First-principles data

| Compound | Symmetry | Case | Method | Remark | Result | lab value |
|---|---|---|---|---|---|---|
| NaCo2In9 | P6/mmm | - | r²SCAN+rVV10 | the magnetic order is undecided | highest magnetic moment on any atom 0.49 μB; magnetic polarization J 0.00 T; absolute DOS spin polarization at E_F 0.00 %; energy advantage of parallel spin alignment over the best alternative arrangement -1 meV per magnetic atom | - |
| ScMn₄Al₈(100) | I4/mmm, No. 139 | - | r²SCAN | - | surface energy σ 1.59 J/m^2 | - |
| Tm₇ScTa₈C₁₆ | P1̄, No. 2 | - | r²SCAN | 4f moments left out | magnetization M 0.00 μB/atom | - |
| CaScPd2 | Fm-3m | - | r²SCAN | - | volume 19.4 Å3/atom | - |
| Sr₁₆Co₇SnTe₈O₄₈ | P1̄, No. 2 | - | r²SCAN+U | - | volume 12.9 Å3/atom | - |
| BaAgIn₃ | I4mm, No. 107 | - | r²SCAN | - | bulk modulus K 46 GPa | - |
| V2Fe7 | P-3m1 | - | r²SCAN | - | volume 12.0 Å3/atom | - |
| Ag₂CdSiS₄ | I4̄, No. 82 | - | r²SCAN+rVV10, for its lowest face | - | surface energy γ 0.52 J/m^2 | - |
| MgBeSi₂P₄ | I4̄, No. 82 | - | r²SCAN | - | theoretical density 2.36 g/cm^3; formation energy ΔE_cp relative to the most competing phases 54 meV atom⁻¹; atomization energy per atom 3.98 eV/atom | - |
| Ca₂NdNbO₆ | Pc, No. 7 | - | r²SCAN | - | bulk modulus K 141 GPa | - |
| Na₂Pb₂S₃(311̄) | C2/m, No. 12 | - | r²SCAN+rVV10 | - | surface energy σ 0.26 J/m^2 | - |
| ZnIn₂SnO₆ | Ibca, No. 73 | - | HSE06 | - | calculated smallest valence-to-conduction band separation at the same k-point 2.69 eV; calculated E_g^SOC 2.69 eV | - |
| CrMnB₂ | Amm2, No. 38 | - | r²SCAN | - | heat of formation -0.43 eV/atom | - |
| Sr₈Y₃Cu₈GaNb₄O₃₂ | Imm2, No. 44 | - | r²SCAN | - | elastic shear modulus 69 GPa; elastic modulus (E) 178 GPa | - |
| Sr₃Al₂O₆ | C2/c, No. 15 | - | r²SCAN | - | bulk modulus K 65 GPa | - |
| Zr₂Fe₃Al | P6₃/mmc, No. 194 | - | r²SCAN | - | heat of formation -0.31 eV/atom | - |
| Ti2IrAl3 | P63/mmc | (11-20) surface | r²SCAN | - | workfunction 3.99 eV | - |
| In4S3 | Pnnm | anion: S | r²SCAN+rVV10 | - | ΔE_hydrolysis (to H₂S) 0.00 eV per H₂O | - |
| Mg4FeO5 | C2/m | - | r²SCAN+U+rVV10 | - | highest magnetic moment on any atom 3.44 μB; magnetic polarization J 0.00 T; energy advantage of parallel spin alignment over the best alternative arrangement -2 meV per magnetic atom | - |
| Sr2Rh3As3 | Immm | - | r²SCAN | - | heat of formation -0.89 eV/atom | - |
| Tl2CdSiTe4 | I-42m | (100) surface | r²SCAN+rVV10 | - | surface energy σ 0.31 J/m^2 | - |
| Dy2Ta3Ge4 | P21/c | (110) surface | r²SCAN | - | workfunction 2.99 eV | - |
| sudburyite (PdSb) | P63/mmc | (10-10) surface | r²SCAN | - | workfunction 4.68 eV | - |
| stannite Cu₂CdSnTe₄ | - | H in an interstitial position (Hᵢ) | r²SCAN+rVV10, against HSE06's band edges | - | ionisation energy of the defect's deepest level with respect to the closer band edge 0.11 eV; donor ionization energy 0.11 eV; acceptor ionisation energy (E_A − E_V) 0.59 eV; defect formation energy of interstitial hydrogen in the +1 charge state for E_F at the top of the valence band 1.37 eV | - |
| MgGeTeO₆ | R3, No. 146 | - | HSE06 | - | calculated E_g 4.89 eV | - |
| Cu₂CdGeSeS₃ | Cm, No. 8 | - | the study of doping limits (r²SCAN, against HSE06's band edges) | - | n-type pinning energy below the CBM 0.467 eV; p-type Fermi-level pinning energy above the valence-band maximum 0.24 eV | - |
| RbKMn₂Ga₄(PO₄)₆·4H₂O | C2, No. 5 | neutral Mn vacancy (V_Mn), Mn-rich conditions | r²SCAN+U | - | defect formation energy 6.06 eV | - |
| SrBi₂O₆ | P3̄1m, No. 162 | - | HSEsol | - | volume 15.5 Å3/atom | volume = 15.77 Å³/atom (diffraction) |
| Mg4Se3S | R3m | interstitial K | the study of a defect (r²SCAN+rVV10, against HSE06's band edges) | - | mid-gap defect formation energy in the most favourable chemical-potential limit 1.56 eV; energy to form the interstitial from its elemental reservoir at a mid-gap Fermi level 0.83 eV | - |
| Mg₂Hg₂CdSe₅(001) | I4̄m2, No. 119 | - | r²SCAN+rVV10 | - | surface energy σ 0.27 J/m^2 | - |
| B1 InAs(100) | - | - | r²SCAN | - | surface energy σ 0.42 J/m^2 | InAs (F-43m): surface energy = 0.43 J/m² (single crystal, (110) face, indentation) |
| BaMg₆Hg₂ | P4/mmm, No. 123 | - | r²SCAN | - | theoretical density 4.88 g/cm^3; formation energy ΔE_cp relative to the most competing phases 26 meV atom⁻¹; atomization energy per atom 1.70 eV/atom; electronic density of states at the Fermi level N(E_F) 0.48 per eV per atom | - |